Q: What does DFT-PBEsol give for neutral antisite lead on the selenium sublattice in Pb₃SnS₃Se (R3m) (32-atom cell, from the pure elements) (remark: doubtful)?
A: The defect formation energy is 3.0 eV.

Task: estimate the DFT (r2SCAN) result for a neutral W vacancy in NbWSiC3 (P3m1) (24-atom cell) (remark: doubtful: the average over energy may be far from the value at the Fermi level itself, and can even change the other way).
Answer: electronic density of states near the Fermi level (within about 0.4 eV) 0.395 states/eV per atom

Q: What does HISS give for the (001) surface plane of LaCuIn₂ intermetallic (Cmcm) (10.9 Å film)?
A: The electronic density of states near the Fermi level (within about 0.2 eV) is 0.527 states/eV per atom.

Q: What does HISS give for K2AuBr4 (P4/mmm)?
A: The electronic density of states near the Fermi level (within about 0.4 eV) is 0.297 states/eV per atom.

Task: estimate the DFT (r2SCAN) result for neutral antisite germanium on the scandium sublattice in scandium niobium germanide ScNbGe (I4/mmm) (30-atom cell).
Answer: average displacement of first-nearest-neighbor atoms away from the defect site 0.079 Å and largest displacement of a host atom 0.149 Å

Task: estimate the DFT-PBEsol result for a substitutional nitrogen impurity at the carbon site (next to 1 Al and 3 W) in tungsten aluminum carbide WAlC₂ (P3m1) (1 in 18).
Answer: substitution energy E_sub -1.6 eV

Task: estimate the DFT (r2SCAN) result for a substitutional phosphorus impurity at the tellurium site (8-fold site) in yttrium cobalt telluride Y₇Co₂Te₂ (Imm2) (1 in 6).
Answer: unit cell dimension a 3.870 Å, lattice constant b 15.49 Å, c 9.491 Å, mean dopant–neighbour distance over the 8 closest atoms 3.034 Å and relative variation of the volume per atom -1.734 %

Q: What does DFT (r2SCAN) give for Ti substituting for Cu in CuBS2 (I-42d) (1 in 10)?
A: The net μ_spin per cell is 2.926 μB and the largest local spin magnetic moment μ_spin is 1.567 μB.

Q: What does DFT (r2SCAN) give for V substituting for Pb in β-PbO2 (P42/mnm) (1 in 8)?
A: The substitution energy E_sub is -4.7 eV.

Q: What does TM give for a substitutional lutetium impurity at the yttrium site in yttrium platinum antimonide Y₂Pt₉Sb (P4/mmm) (1 in 4) (remark: doubtful: it includes the strain energy of another functional's geometry)?
A: The substitution energy E_sub is -0.2 eV.

Task: estimate the hybrid DFT (HSE06) result for a substitutional lead impurity at the magnesium site in MgPtPdAu intermetallic (Pmmm) (1 in 8).
Answer: substitution energy E_sub 1.1 eV

Task: estimate the HISS result for Au₃Ag₄ intermetallic (C2/m).
Answer: electronic density of states near the Fermi level (within about 0.2 eV) 0.201 states/eV per atom

Q: What does DFT-PBEsol give for the (110) surface plane of ordered Mg₀.₅Zn₀.₅Sc (P4/mmm) (4.7 Å film)?
A: The electronic density of states near the Fermi level (within about 0.2 eV) is 1.538 states/eV per atom.

Task: estimate the DFT (r2SCAN) result for GaAlPSb (Cm).
Answer: electron effective mass 0.23 m_e

Task: estimate the DFT-PBEsol result for Ca₂ZnNAs (P4/mmm).
Answer: c33 175.1 GPa, c44 57.05 GPa and Poisson's ratio from the Hill-averaged bulk and shear moduli 0.211

Q: What does DFT (LDA) give for a neutral vacancy on the calcium sublattice (site 2 of 3) in Ca₅AuZn₄ intermetallic (P4/mmm) (40-atom cell, from the pure elements) (remark: doubtful: it includes the strain energy of another functional's geometry)?
A: The defect formation energy is 2.0 eV.

Q: What does HSE12s give for the (010) surface plane of Nb₅V intermetallic (C2/m) (20.4 Å film)?
A: The work function is 4.7 eV.

Q: What does r²SCAN+SOC give for the (100) surface plane of VGeSb (P4/nmm) (3.6 Å film)?
A: The largest local spin magnetic moment μ_spin is 2.008 μB and the largest single-atom μ_orb (magnitude) is 0.025 μB.

Task: estimate the hybrid DFT (HSE06) result for a film, in (10-10) orientation, of cobalt nickel germanide CoNiGe (about 11 Å thick (on the ordered crystal's own axes), with Ru for the outermost Co) (remark: doubtful).
Answer: work function 4.6 eV

Q: What does SevenNet-l3i5 (machine-learned potential) give for V₁₂AlSn₃ intermetallic (Fm-3)?
A: The isotropic shear modulus μ (Hill approximation) is 36.70 GPa, the Young's modulus (Voigt–Reuss–Hill average) is 102.1 GPa, the highest Γ-point phonon frequency of the simulation cell is 325.7 1/cm, the alloy formation enthalpy from the Pm-3n parent compounds V₃Sn and V₃Al is -14.16 meV atom⁻¹, the Poisson's ratio from the Hill-averaged bulk and shear moduli is 0.391 and the longitudinal sound velocity vl (polycrystalline) is 5.453 km/s.

Q: What does hybrid DFT (HSE06) give for the (110) surface plane of AuPb₃ intermetallic (I-42m) (8.5 Å film)?
A: The calculated bandgap is 0.0 eV.
Measurements on bulk AuPb3 (tetragonal, I-42m) find a band gap of 0 eV (a metal, no gap).

Task: estimate the DFT (r2SCAN) result for the (001) surface of low-temperature orthorhombic NaCN (Pmmn) (19.4 Å film).
Answer: surface energy σ 0.5 J m⁻²

Task: estimate the r²SCAN+D3(BJ) result for the hafnium zirconium tin sulfide HfZrSn₆S₁₆ (Cm).
Answer: average volume per atom 23 Å³/atom

Task: estimate the DFT-PBEsol result for Ti4N3 (I4/mmm).
Answer: calculated bandgap 0.0 eV

Q: What does hybrid DFT (HSE06) give for a neutral vacancy on the gallium sublattice (site 1 of 3) in gallium aluminum nitride Ga₂AlN₃ (P-4m2) (48-atom cell) (remark: doubtful: the cell, or its vacuum, may be too small for this result)?
A: The calculated widest band gap in the vicinity of the Fermi level is 1.190 eV, the calculated E_LUMO − E_HOMO is 1.190 eV, the net μ_spin per cell is 1 μB and the largest local spin magnetic moment μ_spin is 0.400 μB.
Experiment gives Ga2AlN3 (alloy, P63mc) a band gap of 4.09 eV (film, photoluminescence peak).

Q: What does mBEEF give for the (11-20) surface plane of CaYPd₄Al₂ intermetallic (P-6m2) (6.5 Å film)?
A: The calculated bandgap is 0.0 eV.

Q: What does HSE12s give for a neutral gold self-interstitial in SrAu₁₀Zn₂ intermetallic (P-1) (26-atom cell)?
A: The electronic density of states near the Fermi level (within about 0.4 eV) is 0.238 states/eV per atom.

Task: estimate the hybrid DFT (HSE06) result for a neutral vacancy on the gallium sublattice (next to 2 Ga) in lanthanum gallium germanide La₃Ga₃Ge (Imm2) (35-atom cell).
Answer: electronic density of states near the Fermi level (within about 0.4 eV) 0.639 states/eV per atom

Q: What does DFT (r2SCAN) give for the (100) surface plane of Ti₄Al intermetallic (Imma) (8.8 Å film)?
A: The electronic density of states near the Fermi level (within about 0.2 eV) is 1.553 states/eV per atom.

Task: estimate the DFT (r2SCAN) result for a neutral F vacancy (2-fold site) in Rb2KPdF6 (I4/m) (30-atom cell).
Answer: electronic density of states near the Fermi level (within about 0.4 eV) 0.217 states/eV per atom

Task: estimate the DFT (r2SCAN) result for a substitutional cobalt impurity at the rhodium site in RhPd₆Ni intermetallic (P4/mmm) (1 in 4).
Answer: electronic density of states near the Fermi level (within about 0.4 eV) 1.081 states/eV per atom, spin polarization near EF -49.58 %, net μ_spin per cell 18.92 μB and largest local spin magnetic moment μ_spin 2.381 μB

Task: estimate the HISS+SOC result for the (001) surface plane of scandium zirconium nitride Sc₂Zr₂N₃ (C2/m) (5.4 Å film) (remark: doubtful: it includes the strain energy of another functional's geometry).
Answer: surface energy σ 2.2 J m⁻²